Calculated properties

HSE06 predicts that Ag3BiGa2Se6 (#82) (cell parameters taken from Ag3InGa2Se6) has an average nearest-neighbor distance of 2.489 Å and a mean distance d_avg of the 4 nearest atoms from the Bi site of 2.790 Å. GGA-PBEsol gives CrSn4C5 (#156) a reflectance (589 nm) of 34.34 %, a refractive index at 589 nm of 3.743, an extinction coefficient at 589 nm of 0.553, a refractive index at 193 nm of 2.014 and an extinction coefficient at 193 nm of 2.384. HSE06 gives AcLaTl2Te3Se (#12) (under biaxial strain of -0.5% in the (001) plane) a computed min. direct gap of 1.982 eV, a harmonic mean of the directional hole effective masses of 0.282 m_e, a strain energy per atom of 0.305 meV atom⁻¹ and an average in-plane stress (σ_xx + σ_yy)/2 (tensile > 0) of -0.254 GPa. MS-PBEl gives AgAl3Bi2Se2 (#115) (at 1 gigapascals) a mean atomic volume of 28.2 Å³/atom. HSEsol predicts that Al5PtNi2 (#139) has a DOS near E_F (about ±0.2 eV) of 0.177 states/eV per atom. LDA predicts that Co7Al (Fm-3m) (+1.6% biaxial strain in the (001) plane) has a computed E_gap of 0.00 eV. r²SCAN predicts that Li3VO4 (#121) has a mean atomic volume of 10.5 Å³/atom. In the lab, Li3VO4 (Pmn21) shows a volume of 10.65 Å³/atom (diffraction). r²SCAN predicts that ordered Hf3Te0.75S0.25 (#1) has a cell parameter a of 5.473 Å, a b of 8.301 Å, a c-axis lattice parameter of 8.333 Å, a volumetric mass density of 12.49 g/cc, an average nearest-neighbor distance of 2.786 Å and a min. Hf–1NN distance of 2.650 Å. GGA-PBEsol gives Fe2NiPtGe8 (#71) (cell parameters taken from Fe2CoNiGe8) a magnetic moment of 0.13 μ_B/atom. GGA-PBEsol predicts that Ba3In2O6 (#139) (-2.4% (001) biaxial strain, out-of-plane dimension fixed) has a computed min. direct gap of 1.714 eV. r2SCAN+rVV10 gives W2VSe4Te2 (P3m1) a magnetic moment of 0.11 μ_B/atom. r²SCAN predicts that ScCoTiSi2 (#12) (under biaxial strain of +2% in the (100) plane) has a DOS near E_F (about ±0.2 eV) of 0.584 states/eV per atom, a strain energy per atom of 10.11 meV atom⁻¹ and an average in-plane stress (σ_xx + σ_yy)/2 (tensile > 0) of 5.498 GPa. PET-OMat-S (machine-learned potential) gives Ni2AgAuSe8 (#12) (remark: without LO-TO splitting) an ω_max(Γ) of 251 1/cm. GGA-PBEsol predicts that Ni2In (#62) has a DOS near E_F (about ±0.4 eV) of 0.760 states/eV per atom. GGA-PBEsol gives Mn2Rh3Sb (#164) (under biaxial strain of +1.5% in the (0001) plane) a DOS near E_F (about ±0.2 eV) of 0.600 states/eV per atom, a DOS spin polarization near E_F of -5.91 %, a maximum site-projected spin moment of 3.784 μB, a magnetocrystalline anisotropy energy E_MCA (positive favors an easy axis) of -0.024 meV atom⁻¹, a MCA energy density (+ easy axis, − easy plane) of -0.257 MJ/m³ and a m_L (most magnetic element) of 0.020 μB. HSE06 gives MgAu2SnS4 (#121) a m_e* of 0.11 m_e. r²SCAN gives ordered AgCNSe0.5S0.5 (#6) a m_e* of 0.52 m_e. PET-OMat-S (machine-learned potential) predicts that Ti4CrN5 (#166) has a c44 of 159.8 GPa, an isotropic Poisson ratio (VRH) of 0.265, a longitudinal wave velocity of the polycrystalline aggregate of 8.988 km/s, a transverse wave speed c_T in a polycrystalline solid of 5.083 km/s and a Debye temperature from elastic constants of 796.5 K. GGA-PBEsol gives BeAs2 (#15) (under biaxial strain of +0.8% in the (001) plane) (remark: doubtful: the gap is so narrow that the bands may be inverted) a harmonic mean of the directional hole effective masses of 0.142 m_e. HSE06 gives NiPdCu4Zn6 (I4/mmm) a DOS near E_F (about ±0.4 eV) of 0.264 states/eV per atom. r2SCAN+D3(BJ)-ATM gives tetragonal perovskite BaTiO3 a ΔE relative to Amm2 of 1.26 meV atom⁻¹. r²SCAN gives Sr3MnN3 (#176) (moments aligned ferromagnetically) a DOS near E_F (about ±0.4 eV) of 0.406 states/eV per atom, a DOS spin polarization near E_F of 64.46 % and a maximum site-projected spin moment of 1.382 μB. r²SCAN predicts that Cr6CoNi (#187) (remark: doubtful: it includes the strain energy of another functional's geometry) has a ΔH_f of 0.54 eV per atom. GGA-PBEsol gives Ta4Nb5 (#164) a bulk modulus B of 196 GPa. SCAN+rVV10 predicts that IrCu4Al5 (#12) (remark: doubtful: it includes the strain energy of another functional's geometry) has a ΔH_f of -0.46 eV per atom. r²SCAN predicts that Hf6PtAl2 (#189) (uniaxial [1-100] strain of -0.8%) has an average transverse strain of 0.239 %. PET-OMat-S (machine-learned potential) predicts that Hf4CoNi3Ge4 (#121) (under biaxial strain of +2% in the (001) plane) has a strain energy per atom of 6.492 meV atom⁻¹ and an average in-plane stress (σ_xx + σ_yy)/2 (tensile > 0) of 3.134 GPa. PET-OMat-S (machine-learned potential) predicts that TaCoSn (#189) has a c44 of 91.82 GPa and an isotropic Poisson ratio (VRH) of 0.409. BEEF-vdW gives Co3Pt (#187) a mean atomic volume of 12.6 Å³/atom. r2SCAN+D3(BJ)-ATM predicts that ScTa2Al4 (I4/mmm) (on the lattice of ScTa2Ga4) has a computed E_gap of 0.00 eV. SCAN+rVV10 gives B2 IrAl (Pm-3m) (+1.5% biaxial strain in the (111) plane) (remark: doubtful) a DOS near E_F (about ±0.2 eV) of 0.256 states/eV per atom and a ⟨v_F⟩ of 4.226 10⁵ m/s. GGA-PBEsol gives Sc2O (P63mc) a mean atomic volume of 15.2 Å³/atom.